Computed values

| compound | space group | case | experiment | theory | remark | highest Γ-point phonon frequency [cm^-1] |
|---|---|---|---|---|---|---|
| YNi3Cu2 | P6/mmm | ε_biax = +1.5% in the (0001) plane | - | MACE-MPA-0 (machine-learned potential) | without LO-TO splitting | 277 |
| Be2RuH6 | Fm-3m | - | - | r2SCAN meta-GGA | without LO-TO splitting | 2281 |
| Al4N3P | Pmm2 | - | - | HSE06 hybrid DFT | without LO-TO splitting | 707 |
| Ca4Pt | Pm-3m | same cell size and shape as Ca4Ni | - | HSE06 hybrid DFT | without LO-TO splitting | 227 |
| KTaF6 | R-3m | - | - | PET-MAD-S 1.6+D3(BJ) (machine-learned potential) | without LO-TO splitting | 684 |
| NiAlGe | F-43m | [110] axis strained by +2.4%, remaining dimensions unchanged | - | HSE06 hybrid DFT | without LO-TO splitting | 282 |
| Be3Zn3S2Se4 | Cm | - | - | r2SCAN meta-GGA | without LO-TO splitting | 562 |
| HfPtPdCu | I-4m2 | - | - | BEEF-vdW | without LO-TO splitting | 175 |
| Ga5NP4 | I-4 | - | - | GFN1-xTB (tight binding) | without LO-TO splitting | 365 |
| La3Zn2Ga | P4/mmm | - | - | DFT (PBEsol) | without LO-TO splitting | 124 |
| Ti2Pt2NiCuAl2 | P-4m2 | -3% uniaxial strain along [001], other dimensions held | - | r2SCAN meta-GGA | without LO-TO splitting | 367 |
| CaMg2N2O8 | P-3 | - | - | DFT (PBEsol) | without LO-TO splitting | 1079 |
| Sr2MnO3 | Immm | +1% uniaxial deformation along [010] | - | DFT (PBEsol) | without LO-TO splitting | 519 |
| CoPS | Pmn2_1 | +2% uniaxial deformation along [100] | - | DFT (PBEsol) | without LO-TO splitting | 461 |
| GeSi3 | Cmcm | - | Si0.75Ge0.25 (diamond-type random alloy, Fd-3m): highest zone-centre phonon 502 cm⁻¹ (film, 300 K, Raman scattering) | r2SCAN meta-GGA | without LO-TO splitting | 495 |
| InCrO2 | R-3m | ε_biax = +0.5% in the (11-20) plane | - | DFT (PBEsol) | without LO-TO splitting | 503 |
| LaMnNbO6 | P312 | - | - | r2SCAN meta-GGA | without LO-TO splitting | 736 |
| anti-CdI2-type Ti2O | P-3m1 | -2% uniaxial deformation along [1-100] | - | SevenNet-l3i5 (machine-learned potential) | without LO-TO splitting | 392 |
| purple gold (AuAl2) | - | - | - | SevenNet-l3i5 (machine-learned potential) | without LO-TO splitting | 227 |
| ScTi2TaO8 | I-4m2 | - | - | DFT (PBEsol) | without LO-TO splitting | 934 |
| TiAgAl3 | P3m1 | - | - | EAM (force field) | without LO-TO splitting | 272 |
| Ir2PtNi | I-4m2 | same cell size and shape as Ir2CoNi | - | DFT (PBEsol) | without LO-TO splitting | 279 |
| Cr2Ta2C3 | C2/m | - | - | PET-OMat-S (machine-learned potential) | without LO-TO splitting | 732 |
| La2Ag2O5 | C2/m | - | - | r2SCAN meta-GGA | without LO-TO splitting | 556 |